DFT results

| Crystal | Space group | Theory | Result | expt. |
|---|---|---|---|---|
| Th3P4-type La₃S₄ | - | LAK | lattice constant a 8.888 Å | a = 8.72 Å |
| AsClHg₃S₄ | No. 186 | LDA | lattice constant a 7.387 Å; lattice constant c 8.620 Å | a = 7.451, c = 9.003 Å (hexagonal) |
| ThCr2Si2-type As₂BaPd₂ | - | r2SCAN | lattice constant a 4.510 Å; lattice constant c 10.458 Å | a = 4.486, c = 10.315 Å (high-temperature form, ThCr2Si2 type) |
| α-KHF2 | I4/mcm | PBE0 | lattice constant a 5.688 Å; lattice constant c 6.847 Å | a = 5.67, c = 6.81 Å (diffraction) |